Computed values

FeCoO2 (space group P4/mmm), -1.5% biaxial strain in the (001) plane by PBEsol (remark: not the ground state) -> a-axis lattice constant 2.945 Å, cell length c 4.261 Å, ρ_calc 6.597 g/cc, average nearest-neighbor distance ⟨d_NN⟩ 2.082 Å, minimum first-shell distance around Fe 2.082 Å, longest Fe–X distance (X = first-shell neighbor) 2.130 Å
PbGeCSi (space group P3m1, No. 156), P = 6 GPa by rev-vdW-DF2 -> volumetric strain -8.366 %
Si2CO6 (space group C222, No. 21) by vdW-DF2 -> electron effective mass 0.74 m_e
Pb3Ta3C4Ge2 (space group P3m1, No. 156) by r²SCAN -> DOS near E_F (about ±0.4 eV) 0.423 states/eV per atom
MgS (space group P63mc), at 1.5 GPa by PBEsol -> static dielectric constant ε_0 7; vs measured: MgS (rock salt, Fm-3m) at ambient pressure: static permittivity = 11
ordered Ga0.75Al0.25N (space group R-3m, No. 166), (0001)-plane biaxial strain: -0.75% by PBE+D4 -> harmonic mean of the directional hole effective masses 0.705 m_e
GeZrSi2O8 (space group I-4m2, No. 119) by LDA -> harmonic mean of the directional hole effective masses 1.935 m_e
ScIn2GaO6 (space group R3, No. 146) by PBEsol (remark: without LO-TO splitting) -> highest optical phonon frequency at Γ 617 cm⁻¹
Li2Sn2O5 (space group Ccc2, No. 37) by PBE (remark: doubtful) -> harmonic mean of the directional hole effective masses 3.374 m_e
Cd4SeTe3 (space group P4/mmm) by PBEsol -> DOS near E_F (about ±0.2 eV) 0.373 states/eV per atom, Hill-averaged shear modulus G_H 23.85 GPa, VRH Young's modulus 63.03 GPa, C11 89.97 GPa, C12 53.19 GPa, C13 35.92 GPa
Fe6PtNi (space group P4/mmm, No. 123), (110)-plane biaxial strain: -2.25% by MACE-MPA-0 (machine-learned potential) -> atomic volume 12 Å³/atom
rhombohedral Al4C3 by HSE06@PBE -> theoretical lowest direct band-gap energy E_dir 3.005 eV
RbLi4La (space group P6/mmm, No. 191), -3% [0001] uniaxial strain by MACE-MPA-0 (machine-learned potential) -> softest optical mode frequency at q = 0 (negative if unstable) 26.79 cm⁻¹
La2CuVO6 (space group P4/mmm, No. 123) by PBEsol -> DOS near E_F (about ±0.2 eV) 0.357 states/eV per atom, degree of spin polarisation around E_F 53.21 %, largest atomic spin magnetic moment 0.628 μB
LaAlSe3 (space group R-3c, No. 167) by AM05 (remark: doubtful: it includes the strain energy of another functional's geometry) -> enthalpy of formation -1.4 eV per atom
ordered Sr0.5Ca0.5O (space group P-6m2, No. 187) by MACE-MPA-0 (machine-learned potential) -> C44 26.42 GPa
K2CdH2Br2 (space group P4/mmm, No. 123) by MACE-MPA-0+D3(BJ) (machine-learned potential) (remark: without LO-TO splitting) -> highest optical phonon frequency at Γ 927 cm⁻¹
MoAl (space group Cmmm) by r²SCAN -> bulk modulus K 191 GPa
Ge6SSe5 (space group C2/m, No. 12) by PBE -> ρ_calc 5.360 g/cc, average nearest-neighbor distance ⟨d_NN⟩ 2.781 Å, a-axis lattice constant 6.891 Å, b 11.94 Å, cell length c 6.891 Å, ∠(a, c) of the conventional cell 109.5 °
Cu2FeGeS4 (space group I-42m, No. 121) by PBEsol (remark: not the ground state) -> DOS near E_F (about ±0.2 eV) 0.316 states/eV per atom, degree of spin polarisation around E_F -63.55 %, largest atomic spin magnetic moment 3.100 μB; vs measured: ordered moment = 3.5 μB (for Fe, give or take 0.3, at 4.2 K, by neutron diffraction, on a powder)
In3Ag5O4 (space group C2/m) by PBEsol -> minimum first-shell distance around O 2.079 Å, longest O–X distance (X = first-shell neighbor) 2.255 Å
Mn2Sb (space group P4/nmm, No. 129) by PBEsol (remark: not the ground state) -> atomic volume 16 Å³/atom; vs measured: volume = 18.17 Å³/atom (diffraction)
Ag5Pd3 (space group I4/mmm, No. 139) by EAM (force field) -> softest optical mode frequency at q = 0 (negative if unstable) 72.52 cm⁻¹
Sn2CGe (space group P3m1, No. 156) by PET-OMAD-S (machine-learned potential) -> Hill-averaged shear modulus G_H 31.42 GPa, VRH Young's modulus 82.40 GPa, C11 103.4 GPa, C12 49.97 GPa, C13 51.80 GPa, C33 150.2 GPa
GaB2N3 (space group R32) by r2SCAN+D3(BJ) -> atomic volume 11 Å³/atom
Pb3Hg2Se5 (space group C2/m) by WC (remark: doubtful: it includes the strain energy of another functional's geometry) -> enthalpy of formation -0.3 eV per atom
ordered Ba0.5Sr0.5TiO3 (space group P4mm, No. 99), (110)-plane biaxial strain: -1% by PET-OMAD-S (machine-learned potential) -> atomic volume 12 Å³/atom
SrPbHf2O6 (space group P4/mmm, No. 123) by PBE -> theoretical E_gap 3.1 eV
ordered W0.5Mo0.5S2 (space group Pm, No. 6), +1% biaxial (001) strain at constant perpendicular cell length by GFN1-xTB (tight binding) (remark: doubtful) -> electron effective mass 0.72 m_e
FeCoPdNi (space group Pmmm, No. 47) by r²SCAN -> DOS near E_F (about ±0.2 eV) 0.446 states/eV per atom, Fermi-surface average of v_F 4.841 10⁵ m/s, degree of spin polarisation around E_F -36.71 %, largest atomic spin magnetic moment 3.109 μB
GaN, (0001)-plane biaxial strain: +3% by PBEsol -> harmonic mean of the directional hole effective masses 0.354 m_e, strain energy per atom 25.33 meV atom⁻¹, ⟨σ_∥⟩ (tension positive) 11.46 GPa; vs measured: unstrained GaN (P63mc): hole mass = 0.6 m_e (300 K)
TiTaSi4 (space group Amm2) by PET-OMAD-S (machine-learned potential) -> enthalpy of formation -0.5 eV per atom